Ba₂CuPd₂ (space group Immm, orthorhombic) by r²SCAN → heat of formation -0.42 eV per atom
C₁₂H₈O₄ (space group P-1, triclinic) by r2SCAN+rVV10 → heat of formation -0.37 eV per atom
Y3Pt4Ga7 (space group C2/m) by r²SCAN → heat of formation -0.96 eV per atom
Al₃Si₂Tm₂ (space group C2/m, monoclinic) by r²SCAN → heat of formation -0.57 eV per atom
Br₆CsLi₂U (space group C2/c, monoclinic) by r2SCAN+U → heat of formation -1.79 eV per atom
BrCl₁₄P₃ (space group I4/m, tetragonal) by r2SCAN+rVV10 → heat of formation -0.80 eV per atom
CuPtY (space group Cmcm, orthorhombic) by r²SCAN → heat of formation -0.86 eV per atom
CoNb₂NiV₂ (space group Amm2, orthorhombic) by r²SCAN → heat of formation -0.14 eV per atom
NiSnTe (space group Pca2₁, orthorhombic) by r²SCAN → heat of formation -0.21 eV per atom
Pt₃Sn (space group P6₃/mmc, hexagonal) by r²SCAN → heat of formation -0.31 eV per atom [experiment: Pt3Sn (Pm-3m): formation enthalpy -200 kJ/mol, or -0.52 eV per atom (give or take 0.022, at 298 K, by direct calorimetry)]
GdAuSn (space group P63mc) by r²SCAN → heat of formation -0.88 eV per atom
Y5RhIn2 (space group Pbam) by r²SCAN → heat of formation -0.59 eV per atom
IrLa₅S₄ (space group I4/m, tetragonal) by r2SCAN+rVV10 → heat of formation -2.10 eV per atom
RhIrPd2 (space group R3m) by r²SCAN → heat of formation 0.06 eV per atom
Ag₄As₃SbSr₂ (space group P-4m2, tetragonal) by r²SCAN → heat of formation -0.50 eV per atom
BiBr₆HgK (space group P312, trigonal) by r2SCAN+rVV10 → heat of formation -0.97 eV per atom
C₁₆H₁₆HgN₂O₈S₂ (space group P-1, triclinic) by r2SCAN+rVV10 → heat of formation -0.17 eV per atom
Y2Ga3Al (space group Fmmm) by r²SCAN → heat of formation -0.71 eV per atom
Ba3Mg2Ag4 (space group C2/m) by r²SCAN → heat of formation -0.21 eV per atom
WCrRhIr (space group Pmmm) by r²SCAN → heat of formation -0.17 eV per atom
AsF₅ (arsenic pentafluoride) (space group P6₃/mmc, hexagonal) by r2SCAN+rVV10 → heat of formation -2.25 eV per atom
Am₄O₁₁Pa₂ (space group C2, monoclinic) by r²SCAN → heat of formation -3.58 eV per atom
Ba₄Ir₃O₁₂Pa (space group R-3m, rhombohedral) by r²SCAN → heat of formation -2.39 eV per atom
Fe₃Pd₂Rh (space group Cmmm, orthorhombic) by r²SCAN → heat of formation -0.12 eV per atom